Ti2Se (space group C2/m) by PET-OMat-S (machine-learned potential) -> volume 18.3 Å^3/atom; vs observed: Ti2Se (Pnnm): volume = 16.46 Å³/atom (diffraction)
Mg4In3 (space group P63/m), Ag_Mg (next to 9 In and 3 Mg), on 1 of 16 sublattice sites by HSE (remark: doubtful) -> energy of substitution 0.05 eV
cubic perovskite BaFeO3, Cu_Fe, on 1 of 7 sublattice sites by HSE (remark: doubtful: the cells may differ in a second way, such as a distortion that only some of them made, so their differences needn't come from the stated change) -> maximum spin magnetic moment on a single atom 3.443 μB
EuMoO4 (space group I41/a) by HLE17 -> maximum spin magnetic moment on a single atom 6.482 μB
AgCu2Al4 (space group R-3m), Hg substituting for Al (next to 12 Al), 1 in 16 by PET-OMat-S (machine-learned potential) -> energy of substitution 0.79 eV
InAl3As2Sb2 (space group R3m) by HSE -> E_form -0.36 eV per atom
Ba3Cu4P4 (space group P-3m1), Sr_Ba (site 2 of 2), on 1 of 9 sublattice sites by r2SCAN+SOC (remark: doubtful: it includes the strain energy of another functional's geometry) -> energy of substitution -0.13 eV
InGa5Se2S4 (space group Cm) by r2SCAN+D3(BJ) -> length of lattice vector a 16.01 Å, unit-cell parameter b 3.688 Å, unit-cell parameter c 11.59 Å
Ta3V2C5(110) (space group I4/mmm), 4.3 Å thick film by r²SCAN -> near-Fermi-level density of states (DOS, window half-width ≈ 0.2 eV) 0.439 states/eV per atom
NbRh5, (100) film, ~8 Å thick by PBEsol+DMFT -> calculated bandgap 0.00 eV
GaNbO4(010) (space group Pnc2), 9.3 Å thick film by HSE -> mean nearest-neighbor separation 1.820 Å, slab thickness between the outermost nuclei 10.35 Å, min. internuclear distance 1.682 Å
MnAl (space group Pm-3m), Pt_Mn, 6.25% Pt-doped by r²SCAN -> length of lattice vector a 3.035 Å, avg. dopant–NN distance (8 neighbors) 2.621 Å